Within hybrid DFT (HSE06), ideal β-cristobalite SiO₂ is found to have a calculated E_g^dir of 7.16 eV. In experiments on SiO2 (P42/mnm), the optical gap is 8.75 eV (single crystal, 290 K, optical absorption threshold).

KRh6Sn4 (P-6m2) was studied in DFT (r2SCAN), where its cell volume per atom equals 18 Å³ per atom.

Within DFT (r2SCAN), CuFeO(PO₄) (C2/c) is found to have an energy gain of the FM state over the most stable alternative spin configuration of -83.5 meV per magnetic atom.

Within DFT (r2SCAN), KNi₅SiAs₂ (P4/mmm) is found to have a ΔE_f of -0.5 eV per atom.

Within r2SCAN+rVV10, CuCl₂ (C2/c) is found to have a maximum local magnetic moment of 0.58 μB, a magnetization of 0.00 T and an energy gain of the FM state over the most stable alternative spin configuration of -4 meV per magnetic atom. Measurements on CuCl2 (monoclinic layered, C2/m) find an ordered moment of 0.5 μB (for Cu, 2 K, neutron powder diffraction).

Sr4MnO5 (Pmn21) was studied in r2SCAN+U, where its ΔE_f equals -2.8 eV per atom.

TaNi₂ (Fd3̄m) (NSP calculation) was studied in DFT (r2SCAN), where its bulk modulus B equals 247 GPa.

KTiBi (P4/nmm) was studied in DFT-PBE, where its ΔE_f equals -0.2 eV per atom.

HgScBr₃ (P3̄) was studied in r2SCAN+rVV10, where its ΔE_f equals -1.5 eV per atom.

Within DFT-PBEsol, Ca₃Gd₂Nb₅N₁₀ (R3̄m) is found to have a PBEsol orientation-averaged coefficient of linear thermal expansion α at room temperature in the full quasiharmonic approximation of 9.0 ppm/K and a PBEsol percentage of the other modes' thermal expansion cancelled at room temperature by phonons that stiffen on expansion of 0.0 %.

Within hybrid DFT (HSE06), LuOF (Pca2₁) is found to have a calculated E_g of 6.3 eV.

Within r2SCAN+rVV10, KNaPd₂S₄ (C2/m) is found to have a ΔE_f of -0.8 eV per atom.